First-principles data

formula	space group	system	functional	remark	result	experiment
perovskite KMgF3	Pm-3m	-	PBEsol+D3(BJ)	-	mean electronic relative permittivity 2.118; long-wavelength refractive index (mean over directions) 1.455; birefringence (extraordinary less ordinary index) 0.000	electronic permittivity 1.85 (single crystal, infrared reflectivity at room temperature), refractive index 1.404 (powder, at 589 nm, grain immersion)
BiSbTe3	-	sheet, +1% biaxial strain in its plane	DFT-LDA	-	electron affinity 4.7 eV	-
alpha-AgGaO₂	-	-	optB88-vdW	-	elastic constant C33 394.5 GPa; elastic constant C44 13.97 GPa; Poisson's ratio (Hill average) 0.355	-
WMo₃	P2/m	uniaxial strain ε = -1.2% along [001]	DFT (r2SCAN)	-	density of states within about 0.2 eV of the Fermi level 0.515 states/eV per atom; mean Fermi velocity 7.610 10⁵ m/s; uniaxial stress, positive in tension -4.451 GPa	-
SnSSe	-	sheet	DFT (PBEsol)	-	hole mass (harmonic mean over directions) 0.475 m_e	-
gray antimony (Sb)	-	-	MACE-MPA-0 (machine-learned potential)	-	volume 32 Å³ per atom	volume 29.96 Å³/atom (4 K, diffraction)
In3GaSe4	Cmmm	-	DFT (PBEsol)	-	volume 24 Å³ per atom	-
rock-salt SnTe	Fm-3m	-	TPSS	-	volume 33 Å³ per atom	volume 31.55 Å³/atom (diffraction)
GeS2	Ibam	-	r2SCAN+D3(BJ)	-	lowest optical phonon at the zone centre (negative if imaginary) 77.65 cm⁻¹	-
Nd2O2Se	P-3m1	-2% biaxial strain in the (0001) plane	DFT (PBEsol)	-	net moment 1.2 μB per atom	-
InAl₂F₉	P4/mmm	6 GPa	mBJ	-	mean electron mass 0.78 electron masses	-
Th₂SbO₂I	P4mm	-	MACE-MPA-0 (machine-learned potential)	-	energy of formation -2.5 eV per atom	-
W₂SnS₅Se	-	sheet	DFT-LDA	doubtful	work function 5.8 eV	-
InGaZnO₄	R3m	(0001) biaxial strain, ε_∥ = +1.5%, ε_⊥ = 0	DFT (PBE)	doubtful	hole mass (harmonic mean over directions) 0.955 m_e	-
NbZrTaO₆	P3m1	-	DFT (PBE)	-	lattice constant a 3.586 Å; lattice constant c 8.663 Å; density 7.934 g/cm³; mean distance to the nearest neighbour 2.121 Å	-
BaSr₃F₈	R3̄m	under biaxial strain of +0.5% in the (0001) plane	DFT (PBEsol)	-	volume 17 Å³ per atom	-